Task: estimate the DFT-PBEsol result for tetragonal Ta₂RhAuCo₂Cd₂ (P4̄m2, no. 115) (+3% biaxial strain in the (110) plane).
Answer: density of states within about 0.4 eV of the Fermi level 0.663 states/eV per atom, spin polarisation near the Fermi level 0.36 %, largest spin moment on one atom 0.987 μB, energy relative to the unstrained cell 26.49 meV/atom and mean in-plane stress, positive in tension 9.191 GPa

Q: What does PET-MAD-S 1.6+D3(BJ) (machine-learned potential) give for carbon dioxide-III (Cmce, no. 64) (+0.75% biaxial strain in the (010) plane) (remark: without LO-TO splitting)?
A: The highest zone-center phonon is 2304 cm⁻¹.
Measurements on CO2 (alpha-CO2 (cubic), Pa-3) find a highest zone-centre phonon of 2344 cm⁻¹ (film, 65 K, infrared transmission spectroscopy).

Task: estimate the MEAM (force field) result for tetragonal PdCu₈ (I4/mmm, no. 139) (+1.2% uniaxial strain along [001]).
Answer: energy relative to the unstrained cell 0.405 meV/atom and uniaxial stress, positive in tension 0.926 GPa

Q: What does DFT-r2SCAN give for BaEr2NiO5 (Immm)?
A: The largest spin moment on one atom is 2.956 μB.
As measured, it has an ordered moment of 7.9 μB (for Er, 4 K, neutron powder diffraction).

Q: What does DFT-HSE06 give for tetragonal Cu₄Si (I4/m, no. 87) (+1% uniaxial strain along [110])?
A: The calculated band gap is 0.00 eV.

Task: estimate the DFT-PBEsol result for Pb5HgSSe5 (R3).
Answer: hole mass (harmonic mean over directions) 0.251 m_e

Q: What does DFT-HSE06 give for monoclinic Zr₄VCrN₆ (C2/m, no. 12) (remark: doubtful)?
A: The volume is 11.2 Å³ per atom.

Q: What does BEEF-vdW give for rhombohedral Cr₃Se₄ (R3̄, no. 148) (remark: doubtful: it includes the strain energy of another functional's geometry)?
A: The formation energy is -0.40 eV per atom.

Q: What does SevenNet-l3i5 (machine-learned potential) give for tetragonal Pb₄CdS₄Te (I4/m, no. 87)?
A: The volume is 27.5 Å³ per atom.

Task: estimate the TPSSh result for Na3Ba3P2Bi (P-62m) (at 3 GPa).
Answer: volume 28.6 Å³ per atom

Task: estimate the DFT-HSE06 result for 2H-barium nickel trioxide (P6₃/mmc, no. 194) (-2% biaxial strain in the (11-20) plane).
Answer: strain normal to the (11-20) plane 1.278 %

Q: What does MACE-MPA-0 (machine-learned potential) give for VCu7Ge2 (I4/mmm)?
A: The elastic constant C11 is 95.92 GPa, the elastic constant C12 is 108.0 GPa, the elastic constant C13 is 93.90 GPa, the elastic constant C33 is 116.3 GPa and the elastic constant C44 is 50.10 GPa.

Task: estimate the DFT-HSE06 result for ZnPo (F-43m).
Answer: formation energy -0.39 eV per atom

Q: What does DFT-r2SCAN give for orthorhombic bismuth orthoniobate (Cmc2₁, no. 36) (+1% uniaxial strain along [010])?
A: The volume is 14.0 Å³ per atom.
When unstrained BiNbO4 (P-1) is measured, the volume is 13.55 Å³/atom (diffraction).

Q: What does rev-vdW-DF2 give for TiS2 (R-3m) (at 3 GPa)?
A: The volume is 19.0 Å³ per atom.
Experiment gives TiS2 (C2/m) at ambient pressure a volume of 39.12 Å³/atom (diffraction).

Q: What does DFT-r2SCAN give for Ca2In6Cd (P-3m1)?
A: The lowest optical phonon at the zone centre (negative if imaginary) is 33.12 cm⁻¹.